With PET-MAD-S 1.6 (machine-learned potential), we obtain for FLiSeSr (space group P4/nmm) an elastic stiffness coefficient c44 of 33.23 GPa, a Poisson's ratio (Voigt–Reuss–Hill average) of 0.257, an isotropic aggregate VP of 4.392 km s⁻¹, an isotropic aggregate VS of 2.510 km s⁻¹ and an elastic-constant Debye temperature TD of 310.3 K.

Calculations on Nb2Mo5 (space group I4/mmm) with SevenNet-l3i5 (machine-learned potential) yield an average volume per atom of 16.5 Å^3/atom.

With AM05, we obtain for CV₃ (space group Pmmn) a density of electronic states g(E) within roughly 0.2 eV on either side of the Fermi level of 0.601 states/eV per atom.

With HSE12s, we obtain for IrLi₅O₄ (space group C2/m) a total magnetic moment per atom of 0.20 μB/atom.

Calculations on Ag₆CdIn (space group P4/mmm) with HSE06 hybrid DFT yield a formation energy of -0.07 eV atom⁻¹.

With DFT (PBEsol), we obtain for AlC₂GeMo₄ (space group P-6m2) an average volume per atom of 13.1 Å^3/atom.

Calculations on CS₂Sc₄Se (space group P-1) (+2.4% (001) biaxial strain) with SOGGA yield a density of electronic states g(E) within roughly 0.4 eV on either side of the Fermi level of 0.353 states/eV per atom.

With HSE06 hybrid DFT, we obtain for SiO₂ (silicon dioxide) (space group P6₃22) (uniaxial strain ε = -2% along [1-100]) a theoretical lowest direct bandgap of 7.409 eV, an elastic strain energy of 1.914 meV per atom and a tension-positive uniaxial stress of -1.521 GPa. Measurements on unstrained SiO2 (P42/mnm) find an optical gap of 8.75 eV (single crystal, 290 K, optical absorption threshold).

With LDA+SOC, we obtain for Br₄KLa (space group P4/mmm) a compression modulus of 30 GPa.

Calculations on N₂PbSiSn₄ (space group P2/m) with TM yield a density of electronic states g(E) within roughly 0.2 eV on either side of the Fermi level of 0.400 states/eV per atom.

With DFT-LDA, we obtain for HfZr2S3Te3 (space group Cm) (+2.4% biaxial strain in the (001) plane, other dimensions held) a density of electronic states g(E) within roughly 0.2 eV on either side of the Fermi level of 0.173 states/eV per atom.

With PBEsol+D3(BJ), we obtain for Br₂O₆Sb₄Sr (space group I4/mmm) (-0.75% (001) biaxial strain) (remark: doubtful: the gap is so narrow that the bands may be crossed or inverted) a theoretical energy gap of 0.03 eV.

With M06-2X, we obtain for Al₂AsGa₄Sb₅ (space group C2) (+0.5% (001) biaxial strain) a theoretical energy gap of 3.31 eV.

With MS0, we obtain for BaAu2HfS4 (space group I222) a conduction-band effective mass of 0.56 m₀.

With DFT (PBEsol), we obtain for ordered Mg₀.₆₂₅Zn₀.₃₇₅ (space group Cmmm) a density of electronic states g(E) within roughly 0.2 eV on either side of the Fermi level of 0.340 states/eV per atom.

With HSE06 hybrid DFT, we obtain for HfK₂Li₂S₄ (space group C2/m) (in the K₂Li₂HfSe₄ lattice) a theoretical lowest direct bandgap of 2.700 eV, an arithmetic mean of the Voigt and Reuss shear moduli of 13.77 GPa, a Hill Young's modulus EH of 33.30 GPa, a Poisson's ratio (Voigt–Reuss–Hill average) of 0.209, an isotropic aggregate VP of 3.520 km s⁻¹ and an isotropic aggregate VS of 2.135 km s⁻¹.